DFT results

Formula  Space group  System  lab value  Theory  Remark  Magnetic moment per atom [Bohr magnetons per atom]
Rb3MnO4  I-42m  at the lattice parameters of K3MnO4  -  DD-RSH-CAM  -  0.25
MgMnSe2  P-4m2  +2% biaxial strain in the (001) plane  -  DFT (LDA)  -  1.25
FeCu3C6N6  P-31m  -  -  DFT-PBEsol  -  0.06
NbMo2CrN2  P4mm  -  -  hybrid DFT (HSE06)  doubtful  0.29
Sr2NiF6  P-3m1  -  -  DFT-PBEsol  -  0.22
Fe4Pt3Ni  I4/mmm  -  -  DFT (r2SCAN)  -  1.73
MnPt2Al  Cmmm  -  -  vdW-DF2  not the ground state  1.03
Ag2Cr3TaS8  R-3m  magnetic ordering: UUD  -  DFT (r2SCAN)  -  0.21
W2CrTe4Se2  P3m1  magnetic moments reversed on every other (10-10) plane  -  hybrid DFT (HSE06)  -  0.00
Pb2MnZnO2SeS  P3m1  -  -  DFT (r2SCAN)  -  0.62
Fe5RhNi2  I4/mmm  -  -  DFT-PBEsol  -  1.75
FeAu4PdSb  P4/mmm  -  -  DFT (r2SCAN)  not the ground state  0.00
CoPd4Ni2Cu  P4mm  (001) in-plane biaxial strain of -1%  -  hybrid DFT (HSE06)  doubtful: it relaxed to a cell whose proportions differ from the given one's by over 8%  0.69
WCrIr6  P4/mmm  -  -  MS2  -  0.25
Mn2CoGe  F-43m  under 12 GPa  Mn2CoGe (F-43m) at ambient pressure: saturation moment per atom 0.7475 μB (polycrystal, 5 K, SQUID)  mBEEF  doubtful  0.75
Co3Pt  I4/mmm  -4.5% uniaxial strain along [001]  -  AM05  -  1.41